Simulation summary

With G0W0 with spin-orbit coupling, we obtain for wurtzite AlSb a computed E<sub>gap</sub> of 1.69 eV. Experimentally, AlSb (F-43m) has a band gap of 1.65 eV (300 K).
With HSE06, we obtain for In<sub>4</sub>Ge(PF<sub>6</sub>)<sub>4</sub>Cl<sub>2</sub> [No. 5] a computed E<sub>gap</sub> of 5.16 eV.
With HSE06, we obtain for KCuZnP<sub>4</sub> [No. 22] a computed E<sub>gap</sub> of 0.53 eV.
Calculations on MgTiN<sub>2</sub> [No. 227] with r2SCAN yield a computed E<sub>gap</sub> of 0.37 eV.
With HSE06, we obtain for Sc(C<sub>2</sub>H<sub>3</sub>O<sub>3</sub>N<sub>2</sub>)(OH)F [No. 2] a computed E<sub>gap</sub> of 5.44 eV.
With DD-r2SCANH with spin-orbit coupling, we obtain for LuHO [No. 216] a computed E<sub>gap</sub> of 5.82 eV.
Calculations on CeOBr<sub>2</sub> [No. 194] with HSE06+D3 yield a computed E<sub>gap</sub> of 2.03 eV.
With HSE06, we obtain for Ag<sub>2</sub>WO<sub>4</sub> [No. 58] a computed E<sub>gap</sub> of 3.33 eV. In experiments on Ag2WO4 (Fd-3m), the band gap is 3.21 eV (powder, diffuse reflectance).
Calculations on SrPbIn<sub>4</sub>I<sub>8</sub> [No. 82] with r2SCAN+rVV10 yield a computed E<sub>gap</sub> of 1.83 eV.
With r2SCAN+U, we obtain for Ti<sub>4</sub>O<sub>5</sub> [No. 87] a computed E<sub>gap</sub> of 0.57 eV.
Calculations on Ti<sub>4</sub>NbC<sub>3</sub>N<sub>2</sub> [No. 160] with r2SCAN yield a computed E<sub>gap</sub> of 0.00 eV.
With HSE06, we obtain for ZnGeAs<sub>2</sub> [No. 115] a computed E<sub>gap</sub> of 0.22 eV. In experiments on ZnGeAs2 (chalcopyrite, I-42d), the band gap is 1.15 eV (at Γ).